First-principles data

PBEsol+D3 run on Li₃Sb (trilithium antimonide) (Fm3̄m) finished: V/N = 16.5 A^3/atom; vs experimental value: volume = 17.64 Å³/atom (diffraction)
DFT-r2SCAN run on BaSr5Si2O10 (Fmm2), -3.6% biaxial strain in the (001) plane finished: V/N = 14.2 A^3/atom
DFT-r2SCAN run on post-perovskite magnesium metagermanate (Cmcm), +1.5% [010] uniaxial strain finished: V/N = 9.2 A^3/atom; vs experimental value: unstrained MgGeO3 (C2/c): volume = 10.88 Å³/atom (293 K, diffraction)
BEEF-vdW run on PbAgLiF₆ (P312) finished: V/N = 15.4 A^3/atom
DFT-PBEsol run on In₄IrCuSr₂ (Amm2) finished: V/N = 23.4 A^3/atom
optPBE-vdW run on Ag₂SrTe₂ (Fmmm) finished: V/N = 28.5 A^3/atom
HISS run on MgGaZnTa (I4̄m2) finished: V/N = 16.3 A^3/atom
PET-OMat-S (machine-learned potential) run on RuW (Pmma) finished: V/N = 15.0 A^3/atom
DFT-r2SCAN run on L12 Ni3Pd (Pm-3m) finished: V/N = 11.7 A^3/atom
DFT-PBEsol run on CdZn₃Mg₂S₂Se₄ (P1) finished: V/N = 23.3 A^3/atom
DFT-PBEsol run on Mn₂YSiP (I4mm) finished: V/N = 14.5 A^3/atom
DFT-HSE06 run on Al₄Cu₄Mo₃V (I4mm), under 16 GPa pressure finished: V/N = 12.8 A^3/atom